Computed values

Calculations on GaSc3N4 (space group I4/mmm) with LAK (remark: doubtful: it includes the strain energy of another functional's geometry) yield an E_form of -1.56 eV atom⁻¹.

With LDA, we obtain for HgSnS2 (space group P4mm) (remark: doubtful) an electronic density of states near the Fermi level (within about 0.2 eV) of 0.213 states/eV per atom.

Calculations on GaAl2P3 (space group I-4m2) (-1% (100) biaxial strain) with PBEsol yield a calculated energy gap of 1.33 eV.

With PBE, we obtain for AgBF4 (space group Cmcm) a VRH shear modulus G of 6.20 GPa, a Young's modulus E in the Hill approximation of 17.19 GPa, an isotropic Poisson ratio (VRH) of 0.386, an aggregate compressional wave velocity VP of 3.015 km s⁻¹ and a S-wave velocity of the polycrystalline material of 1.298 km s⁻¹.

Calculations on V2STe2 (space group P3m1) (-3.6% (0001) biaxial strain) with PBE yield an a-axis lattice constant of 3.680 Å, a lattice constant c of 8.940 Å, a calculated density of 6.162 g/cm3, an average nearest-neighbor distance of 2.468 Å, a shortest bond length from V to its first coordination sphere of 2.125 Å and a largest V–ligand distance in the first coordination shell of 2.697 Å.

Calculations on Nb2TaN3 (space group P-6m2) with PBEsol yield a volume of 10.4 Å³/atom.

With PBE, we obtain for PtAgCuAl (space group Pmmm) an electronic density of states near the Fermi level (within about 0.2 eV) of 0.379 states/eV per atom.

With PBE, we obtain for NbMoCo6 (space group P-6m2) a net magnetization of 0.28 μB/atom.

With PBEsol, we obtain for cubic V3Si (+3% (001) biaxial strain) a volume of 13.0 Å³/atom. In the lab, unstrained V3Si (Pm-3n) shows a volume of 13.24 Å³/atom (diffraction).

Calculations on HfSiO4 (space group C2/m) with r2SCAN yield a calculated lowest direct bandgap of 5.417 eV.

Calculations on TiIrCoAl (space group Pmmm) with PBEsol yield an electronic density of states near the Fermi level (within about 0.2 eV) of 0.526 states/eV per atom, an average Fermi velocity of 3.050 10⁵ m/s, a spin polarisation in the vicinity of the Fermi level of 36.48 %, a maximum site-projected spin moment of 0.823 μ_B, a direction-averaged Drude plasma frequency of 3.611 eV and a directionally averaged resistivity–mean free path product of 15.13 10⁻¹⁶ Ω m².

With PBEsol, we obtain for IrRhCo2 (space group Cm) a net magnetization of 0.61 μB/atom.